We ran PBEsol on NbSiC2 (P3m1) and found that its atomic volume is 12.1 Å³/atom.
When Fe5Ni (Cmmm) (+0.75% biaxial strain in the (001) plane) is calculated with PET-OMat-S (machine-learned potential), the energy relative to the unstrained structure is 1.165 meV per atom and the average in-plane stress (tensile positive) is 2.124 GPa.
When GeBi2Sb2Te7 (P3m1, #156) is calculated with HSE06@PBE (remark: doubtful: the step to a band edge, which was taken from another method's bands, may not hold here), the calculated band-gap energy is 0.46 eV.
When Li2Ce (Fd-3m, #227) is calculated with SevenNet-l3i5 (machine-learned potential), the atomic volume is 23.9 Å³/atom.
When Fe (iron) (I4/mmm, #139) (+2.4% biaxial strain in the (001) plane) is calculated with WC, the density of states within about 0.4 eV of the Fermi energy is 1.414 states/eV per atom, the highest phonon frequency at q = 0 for the cell used in the calculation is 249.7 1/cm, the maximum site-projected spin moment is 1.428 Bohr magnetons, the energy relative to the unstrained structure is 22.94 meV per atom and the average in-plane stress (tensile positive) is 10.76 GPa. Experiment gives unstrained Fe (γ, Fm-3m) an ordered moment of 0.7 μB (for Fe, neutron diffraction).
We ran PET-OMAD-S (machine-learned potential) on ordered In0.25Ga0.375Sc0.375N (Pm, #6) and found that its Voigt–Reuss–Hill shear modulus is 50.91 GPa, its VRH-averaged elastic modulus E is 136.8 GPa, its Poisson's ratio (Voigt–Reuss–Hill average) is 0.343, its longitudinal acoustic velocity (polycrystalline average) is 6.328 km s⁻¹, its polycrystalline transverse sound velocity is 3.091 km s⁻¹ and its Debye temperature from elastic constants is 435.7 K.
We ran PW91 on Na5LiF6 (P-3m1) and found that its me* is 0.61 m_0.
We ran rev-vdW-DF2 on C (carbon) (R-3m, #166) and found that its atomic volume is 9.0 Å³/atom. In the lab, C (Fd-3m) shows a volume of 5.67 Å³/atom (diffraction).
When YPb3 (Pm-3m) is calculated with r2SCAN, the atomic volume is 28.7 Å³/atom. As measured, it has a volume of 28.05 Å³/atom (diffraction).
We ran PBEsol on ordered Sn0.5Ge0.5S2 (I-4, #82) and found that its me* is 0.33 m_0.
When a sheet of TiPt2S2Se4 (-2% uniaxial strain along a shortest lattice vector) is calculated with SevenNet-0+D3(BJ) (machine-learned potential), the energy relative to the unstrained structure is 1.405 meV per atom and the uniaxial stress (tension positive) is -0.680 N/m.
When NaYF4 (sodium yttrium fluoride) (R-3m, #166) is calculated with LDA, the atomic volume is 12.8 Å³/atom.
When AgSn2AsBr2 (P-6m2, #187) is calculated with SevenNet-l3i5 (machine-learned potential) (remark: without LO-TO splitting), the highest Γ-point phonon frequency is 144 1/cm.
When ordered KCl0.5Br0.5 (P4/mmm, #123) is calculated with PBE, the Voigt–Reuss–Hill shear modulus is 7.36 GPa, the VRH-averaged elastic modulus E is 19.30 GPa, the elastic modulus C11 is 43.23 GPa, the elastic modulus C12 is 3.79 GPa and the elastic modulus C13 is 4.15 GPa.
When zinc-blende SiGe (F-43m) is calculated with r2SCAN, the ΔEf is 0.01 eV per atom.
When ScFeGe (P-62m) is calculated with PBE, the cell length a is 6.483 Å, the unit cell dimension c is 3.961 Å, the calculated density is 5.992 g/cm³ and the average nearest-neighbour interatomic distance is 2.582 Å. Experiment gives it a = 6.532 Å (hexagonal Fe2P-type, 2 K, neutron powder diffraction).
We ran PET-OMAD-S (machine-learned potential) on ZrAgZnC2 (I-4m2, #119) (-2.4% biaxial strain in the (001) plane) and found that its lowest Γ-point phonon frequency excluding acoustic modes (imaginary reported as negative) is 64.52 1/cm.
When Pb3TiO5 (I4/mcm, #140) is calculated with MACE-MPA-0 (machine-learned potential), the ΔEf is -1.82 eV per atom.
We ran PBE on WC-type vanadium nitride and found that its atomic volume is 8.7 Å³/atom. In experiments on VN (Fm-3m), the volume is 8.77 Å³/atom (diffraction).
When CdMnS2 (R3m) is calculated with revPBE (remark: not the ground state), the calculated band-gap energy is 0.56 eV. Measurements on Mn0.5Cd0.5S (alloy) find an optical gap of 2.24 eV (powder, direct-gap plot, (αhν)^2, diffuse reflectance Tauc plot).
When ordered In0.5Ga0.5Sb (Ima2, #46) is calculated with PET-OMAD-S+D3(BJ) (machine-learned potential), the Voigt–Reuss–Hill shear modulus is 23.11 GPa, the VRH-averaged elastic modulus E is 60.02 GPa, the highest phonon frequency at q = 0 for the cell used in the calculation is 211.6 1/cm, the energy relative to the P-4m2 ordering is 3.484 meV per atom, the Poisson's ratio (Voigt–Reuss–Hill average) is 0.299 and the theoretical Vickers hardness (Hv, empirical model) is 3.489 GPa.
When an atomically thin sheet of Ge2SbAlS5 (+0.8% biaxial strain in its plane) is calculated with SevenNet-l3i5 (machine-learned potential), the energy relative to the unstrained structure is 0.552 meV per atom and the mean in-plane 2D stress (positive = tensile) is 0.859 N/m.
When Fe2GaAs (P21, #4) (+2% biaxial strain in the (001) plane) is calculated with LDA, the cell length a is 4.632 Å, the lattice constant b is 4.630 Å, the unit cell dimension c is 4.502 Å, the calculated density is 8.821 g/cm³, the average nearest-neighbour interatomic distance is 2.312 Å and the shortest bond length from Ga to its first coordination sphere is 2.386 Å.
When HfCo6Ge4Si2 (P-6m2, #187) (-2% biaxial strain in the (11-20) plane) is calculated with MACE-MPA-0 (machine-learned potential), the atomic volume is 12.6 Å³/atom.